Computed values

DFT-PBEsol predicts that Ca4Mn4Sn3Ge (I4mm) (remark: not the ground state) has a DOS within ~0.4 eV of E_F of 0.822 states/eV per atom, a spin polarization near the Fermi level of -13.70 %, a Voigt–Reuss–Hill shear modulus of 26.11 GPa, an E_VRH of 66.46 GPa, an elastic modulus C11 of 79.71 GPa and an elastic modulus C12 of 29.41 GPa.
hybrid DFT (HSE06) predicts that TaNbNi (Cmmm) has a calculated band-gap energy of 0.00 eV.
optPBE-vdW predicts that VPd (Pmma) (+1.5% uniaxial strain along [100], other dimensions held) has a DOS within ~0.2 eV of E_F of 1.373 states/eV per atom, an average Fermi velocity of 2.556 10⁵ m/s, a strain energy of 3.247 meV per atom and an applied uniaxial stress (σ > 0 for tension) of 4.621 GPa.
PBE0 gives Ag2CdHfSe2Te2 (Fmm2) a mean atomic volume of 30.9 Å³ per atom.
GFN1-xTB (tight binding) predicts that Ga4BAs5 (R3m, #160) (+0.5% uniaxial strain along [11-20]) has a strain energy of 0.132 meV per atom and an applied uniaxial stress (σ > 0 for tension) of 0.393 GPa.
HSE06+BSE gives zinc silicon nitride (I-42d, #122) a n at 589 nm including e–h interaction of 2.335. Experiment gives ZnSiN2 (Pna21) a refractive index of 2.18 (film, at 676.4 nm, in the basal plane, TM guided mode, assumed to be n_y).
HSE12s predicts that Cd2Hg3S3Se2 (Imm2, #44) (-2.4% biaxial strain in the (001) plane) has a calculated band-gap energy of 0.78 eV.
HSE06+D3(BJ) predicts that AgNCS (P21/m) has a mean atomic volume of 18.2 Å³ per atom. Experiment gives AgNCS (C2/c) a volume of 17.71 Å³/atom (diffraction).
DFT-PBEsol predicts that B3N2P (Imm2, #44) (-1.5% biaxial strain in the (100) plane) (remark: without LO-TO splitting) has a highest optical phonon frequency at Γ of 1034 cm^-1.
DFT-PBEsol gives CdInGaTe2S2 (P1) a calculated band-gap energy of 0.99 eV.
MACE-MPA-0 (machine-learned potential) predicts that In6AlAs6Sb (R3m, #160) has a mean atomic volume of 29.6 Å³ per atom.
DFT (r2SCAN) gives Hg2Cd3S3Te2 (R3m, #160) a crystal density of 6.176 g/cm^3, a mean nearest-neighbour (NN) spacing of 2.605 Å, a lattice parameter along the a axis of 4.354 Å, a c-axis lattice parameter of 53.54 Å and a Hg-site bond length averaged over the 4 nearest neighbours of 2.700 Å.